First-principles data

wurtzite GaN (space group P63mc, No. 186) / r²SCAN / average volume per atom: 11.4 Å³/atom [measured: volume = 11.52 Å³/atom (diffraction)]
AcSBr (space group P4/nmm) / PET-OMat-S (machine-learned potential) / average volume per atom: 32.3 Å³/atom
BeCdZn2S4 (space group I-42m) / PBEsol / average volume per atom: 18.9 Å³/atom
TlHBr (space group Immm, No. 71) / PET-MAD-S 1.6 (machine-learned potential) / average volume per atom: 31.0 Å³/atom
SnGe5N8 (space group F-43m), +1.6% biaxial strain in the (001) plane / LDA / average volume per atom: 10.3 Å³/atom
MnCdTe2 (space group P-4m2, No. 115) / r²SCAN / average volume per atom: 33.6 Å³/atom
Pt10SnGe (space group P-1, No. 2) / PBEsol / average volume per atom: 15.4 Å³/atom
AuPt3 (space group I4/mmm, No. 139) / r²SCAN / average volume per atom: 15.8 Å³/atom
Ga5Al3TeSe7 (space group P3m1), -2.25% biaxial strain in the (0001) plane / HSE06+D3(BJ) / average volume per atom: 23.5 Å³/atom
LiAuTe (space group F-43m, No. 216) / optB88-vdW / average volume per atom: 23.8 Å³/atom
Co2PbGe2 (space group P-3m1, No. 164) / BLYP / average volume per atom: 18.1 Å³/atom
SrGe4O9 (space group C2) / HISS / average volume per atom: 12.4 Å³/atom [measured: SrGe4O9 (P321): volume = 12.60 Å³/atom (293 K, diffraction)]
ScSb3Se4Te2 (space group Cm, No. 8) / rVV10 / average volume per atom: 29.8 Å³/atom
AgCuHgSnTe4 (space group I-4) / PBEsol / average volume per atom: 31.1 Å³/atom
WC (space group Fm-3m) / MACE-MPA-0 (machine-learned potential) / average volume per atom: 10.2 Å³/atom [measured: WC (P-6m2): volume = 10.38 Å³/atom (300 K, diffraction)]
β-Sn, -0.5% axial strain in the [001] direction / SCAN / average volume per atom: 27.4 Å³/atom [measured: unstrained Sn (I41/amd): volume = 27.06 Å³/atom (298 K, diffraction)]
ZnMgPtSb (space group F-43m, No. 216) / PET-OMAD-S (machine-learned potential) / average volume per atom: 18.0 Å³/atom
face-centered cubic Au / EAM (force field) / average volume per atom: 16.9 Å³/atom [measured: volume = 16.96 Å³/atom (diffraction)]
MgB2C2 (space group Pnnm), at 20 GPa / WC / average volume per atom: 8.0 Å³/atom
PdGe (space group P213, No. 198) / HSE06 / average volume per atom: 15.6 Å³/atom [measured: PdGe (Pnma): volume = 15.75 Å³/atom (diffraction)]
Au2SnSb (space group R-3m, No. 166) / LDA / average volume per atom: 22.0 Å³/atom
Nb4MoSi (space group Cmmm, No. 65) / vdW-DF3-opt1 / average volume per atom: 16.5 Å³/atom
BaCaPd (space group P21/m, No. 11) / HISS / average volume per atom: 38.8 Å³/atom
Zr4Nb4AlGa3 (space group Amm2) / PBEsol / average volume per atom: 18.5 Å³/atom
PoO2 (space group Fm-3m, No. 225), +2% equibiaxial strain in (001) / PET-MAD-S 1.6+D3(BJ) (machine-learned potential) / average volume per atom: 13.8 Å³/atom [measured: unstrained PoO2 (Fm-3m): volume = 15.33 Å³/atom (diffraction)]
In2Te (space group Cmcm) / r²SCAN+SOC / average volume per atom: 30.7 Å³/atom
MgGaAlO4 (space group Imma, No. 74) / PBEsol / average volume per atom: 10.0 Å³/atom
Zn2ScIn3O8 (space group R-3m, No. 166) / r²SCAN / average volume per atom: 12.5 Å³/atom
Ta2RhNiCu2Al2 (space group P-4m2, No. 115) / PET-OMat-S (machine-learned potential) / average volume per atom: 14.2 Å³/atom
Mo6PtAg (space group Pm-3, No. 200) / HSE06 / average volume per atom: 15.4 Å³/atom
Ta4Nb2Mo (space group Cmmm) / LDA / average volume per atom: 17.3 Å³/atom
C11b MoGe2, -1.6% axial strain in the [001] direction / r²SCAN / average volume per atom: 14.9 Å³/atom [measured: unstrained MoGe2 (Pnma): volume = 15.65 Å³/atom (diffraction)]